Computed values

Calculations on CuFe2GeC2O4F12 (C2/m, monoclinic) with r2SCAN+rVV10 yield a density of 3.32 g/cm³, an energy above competing phases of 42 meV/atom and a cohesive energy of 4.68 eV/atom.

Calculations on Nb2MoZn6 (P-3m1, trigonal) with r2SCAN meta-GGA yield a formation energy of -0.2 eV/atom.

With HSE06 hybrid DFT, we obtain for Mg2Ge3O8 (C2/m, monoclinic) a calculated band gap of 5.3 eV.

With r2SCAN+rVV10, we obtain for GeSe2 (Ibam, orthorhombic) a net magnetic moment of 0.0 μB/atom.

Calculations on Sc3Co3Ge2As (P-62m, hexagonal) with DFT (PBEsol) yield a volume of 15 Å³/atom.

Calculations on MgCo3Zn2 (P4/mmm) with r2SCAN meta-GGA yield a density of 6.93 g/cm³, an energy above competing phases of 85 meV/atom, a cohesive energy of 3.14 eV/atom and a states at Fermi level of 0.51 per eV per atom.

Calculations on KAg2F6 (P4/m) with r2SCAN meta-GGA yield a volume of 17 Å³/atom.

With r2SCAN meta-GGA, we obtain for FeAu (P4/mmm) a largest atomic moment of 3.21 μB, a magnetisation of 1.21 T, a size of the spin polarisation at Fermi level of 51 % and a lead of parallel spins over the best other order of 47 meV per magnetic atom. As measured, FeAu (P4/mmm) has an ordered moment of 2.5 μB (film, for Fe).

With r2SCAN meta-GGA, we obtain for LuFeAl2 (Cmcm, orthorhombic) a shear modulus of 55 GPa and a Young's modulus of 139 GPa.

Calculations on TiSeF8 (P21/c) (no spin) with r2SCAN+rVV10 yield a formation energy of -2.7 eV/atom.

Calculations on MoMn3As3 (Cm, monoclinic) with r2SCAN+rVV10 yield a largest atomic moment of 3.87 μB, a magnetisation of 0.73 T, a size of the spin polarisation at Fermi level of 2 % and a lead of parallel spins over the best other order of -26 meV per magnetic atom.

Calculations on Hf2SiN4 (Pca21, orthorhombic) with r2SCAN+rVV10 yield a volume of 12 Å³/atom.